{"formula": "cubic CoRhAl", "sg": "F4̄3m, No. 216", "xc": "SOGGA", "average volume per atom [Å3/atom]": 15.0}
{"formula": "tetragonal Mg₄CuGa", "sg": "I422, No. 97", "case": "at p = 8 GPa", "xc": "mBEEF", "average volume per atom [Å3/atom]": 16.8}
{"formula": "hexagonal boron nitride", "sg": "P6̄m2, No. 187", "case": "uniaxial strain ∥ [11̄00]: +1%", "xc": "GFN1-xTB (tight binding)", "average volume per atom [Å3/atom]": 9.3, "measured": "unstrained BN (F-43m): volume 5.91 Å³/atom (diffraction)"}
{"formula": "CsK3S2", "sg": "P-4m2", "xc": "DFT-HSE06", "average volume per atom [Å3/atom]": 37.2}
{"formula": "hexagonal LiSr₂AgP₂", "sg": "P6̄m2, No. 187", "xc": "AM05", "average volume per atom [Å3/atom]": 22.2}
{"formula": "trigonal MgYRh₂Ge₂", "sg": "P3̄m1, No. 164", "xc": "DFT-PBEsol", "average volume per atom [Å3/atom]": 17.1}
{"formula": "NaSrSb", "sg": "P63/mmc", "case": "-0.5% uniaxial strain along [1-100]", "xc": "SCAN+rVV10", "average volume per atom [Å3/atom]": 31.3}
{"formula": "cubic Ca₂AlBiO₆", "sg": "Fm3̄m, No. 225", "xc": "SOGGA", "average volume per atom [Å3/atom]": 12.0}